{"compound": "orthorhombic InAuNiPd", "space_group": "Pmmm, orthorhombic", "system": "-3% biaxial strain in the (001) plane", "method": "WC", "remark": "doubtful", "Fermi-surface average of vF [10⁵ m/s]": 4.280}
{"compound": "ZnGa4P4S", "space_group": "R3m", "method": "vdW-DF-C09", "remark": "doubtful: it includes the strain energy of another functional's geometry", "formation enthalpy [eV atom⁻¹]": -0.5}
{"compound": "orthorhombic InNbHf2", "space_group": "Cmmm, orthorhombic", "method": "PBEsol+DMFT", "largest persistent d-electron local moment in the paramagnet [μB]": 0.165, "maximum instantaneous local moment of a d shell [μB]": 1.727, "mass enhancement m*/m": 1.060}
{"compound": "PtS-type PtO", "method": "PET-OMAD-S (machine-learned potential)", "bulk modulus B [GPa]": 202}
{"compound": "trigonal Sn2NaCsSb2", "space_group": "P-3m1, trigonal", "method": "r2SCAN", "density [g/cm^3]": 4.905, "mean NN distance [angstrom]": 3.215, "cell length a [angstrom]": 5.467, "cell parameter along the c axis [angstrom]": 8.330, "average nearest-neighbor distance at the 7-coordinate Sn site [angstrom]": 3.248}
{"compound": "cubic ordered Mg0.5Cd0.5Cu", "space_group": "Fm-3m, cubic", "method": "HISS+SOC", "theoretical electronic band gap [eV]": 0.0}
{"compound": "tetragonal NiPt4Co", "space_group": "P4/mmm, tetragonal", "method": "PBEsol", "bulk modulus B [GPa]": 264}
{"compound": "V2NbSi2", "space_group": "P4/mbm", "method": "HSE06", "V/N [A^3/atom]": 14}
{"compound": "Cs2La2SSe3", "space_group": "P3m1", "system": "-0.75% biaxial strain in the (0001) plane", "method": "WC", "V/N [A^3/atom]": 34}
{"compound": "orthorhombic Cu2La2Ba2S4TeSe", "space_group": "Amm2, orthorhombic", "method": "vdW-DF2", "CBM effective mass [mₑ]": 0.93}
{"compound": "Hf2Ti2N3", "space_group": "Imm2", "method": "MACE-MPA-0 (machine-learned potential)", "bulk modulus B [GPa]": 239}
{"compound": "wurtzite MgTe", "space_group": "P63mc", "system": "at 2 GPa", "method": "sX-LDA", "theoretical minimum direct band gap [eV]": 3.296, "experimental value": "MgTe (β, wurtzite, P63mc) at ambient pressure: band gap 3.49 eV (direct)"}
{"compound": "Hf3S3Se2Te", "space_group": "R3", "method": "rVV10", "lowest zone-centre optic mode frequency (negative when imaginary) [cm⁻¹]": 53.70}
{"compound": "hexagonal Y2Cu2GeSn", "space_group": "P-6m2, hexagonal", "method": "vdW-DF3-opt2", "V/N [A^3/atom]": 20}
{"compound": "trigonal ZrPbP2O8", "space_group": "P-3m1, trigonal", "method": "LDA", "bulk modulus B [GPa]": 90}
{"compound": "CsRbNa2Ti2O6", "space_group": "Amm2", "system": "+3.6% uniaxial strain along [100], other dimensions held", "method": "PBEsol", "ε(0)": 13}
{"compound": "hexagonal Ta5Sc", "space_group": "P-62m, hexagonal", "method": "PBEsol", "ρλ figure of merit for c-axis transport [10⁻¹⁶ Ω m²]": 8.999}
{"compound": "orthorhombic SiC", "space_group": "Imm2, orthorhombic", "system": "at 10 GPa", "method": "GFN1-xTB (tight binding)", "remark": "without LO-TO splitting", "highest-frequency Γ mode without LO–TO splitting [cm⁻¹]": 877, "experimental value": "SiC (3-layer polytype, F-43m) at ambient pressure: highest zone-centre phonon 795 cm⁻¹ (Raman)"}
{"compound": "rhombohedral BiY6O12", "space_group": "R-3, rhombohedral", "system": "-2.4% uniaxial strain along [0001]", "method": "r2SCAN+SOC", "density of states within about 0.4 eV of the Fermi energy [states/eV per atom]": 0.571, "energy difference ΔE with respect to the unstrained lattice [meV per atom]": 5.447, "uniaxial tensile stress (negative in compression) [GPa]": -5.248}
{"compound": "monoclinic Nb7Hf2", "space_group": "C2/m, monoclinic", "method": "r2SCAN+D3(BJ)", "density of states within about 0.4 eV of the Fermi energy [states/eV per atom]": 1.291}
{"compound": "trigonal ZrTaC", "space_group": "P3m1, trigonal", "system": "on the lattice of HfZrC", "method": "r2SCAN", "remark": "without LO-TO splitting", "highest-frequency Γ mode without LO–TO splitting [cm⁻¹]": 533}
{"compound": "orthorhombic V3HfC4", "space_group": "Pmm2, orthorhombic", "method": "PET-OMat-S (machine-learned potential)", "bulk modulus B [GPa]": 183}
{"compound": "cubic GaKH4", "space_group": "F-43m, cubic", "method": "HSE06", "formation enthalpy [eV atom⁻¹]": -0.2}
{"compound": "tetragonal AuLi5O2Te", "space_group": "P4/mmm, tetragonal", "method": "HSE06", "theoretical electronic band gap [eV]": 1.9}
{"compound": "BaGa2S2Se2", "space_group": "Cccm", "method": "r2SCAN", "CBM effective mass [mₑ]": 0.44}
{"compound": "monoclinic CuYSe2", "space_group": "P2/m, monoclinic", "method": "r2SCAN", "average nearest-neighbor distance at the 2-coordinate Se site [angstrom]": 2.458}
{"compound": "orthorhombic AlIrMoW", "space_group": "Pmmm, orthorhombic", "method": "PBEsol", "theoretical electronic band gap [eV]": 0.0}
{"compound": "tetragonal AlGa2Sc2As5", "space_group": "I-4m2, tetragonal", "method": "r2SCAN", "lowest zone-centre optic mode frequency (negative when imaginary) [cm⁻¹]": 26.92}
{"compound": "orthorhombic CuIrMo2", "space_group": "Fmmm, orthorhombic", "method": "r2SCAN", "theoretical electronic band gap [eV]": 0.0}
{"compound": "tetragonal PdIr4", "space_group": "I4/m, tetragonal", "method": "MS-PBEl", "V/N [A^3/atom]": 14}
{"compound": "ZnSiAs2", "space_group": "R3m", "system": "+2% biaxial strain in the (11-20) plane", "method": "SCAN", "density of states within about 0.2 eV of the Fermi energy [states/eV per atom]": 0.120}
{"compound": "hexagonal WC", "space_group": "P-6m2, hexagonal", "system": "+6.75% shear strain between [0001] and [11-20]", "method": "r2SCAN", "remark": "without LO-TO splitting", "highest-frequency Γ mode without LO–TO splitting [cm⁻¹]": 682}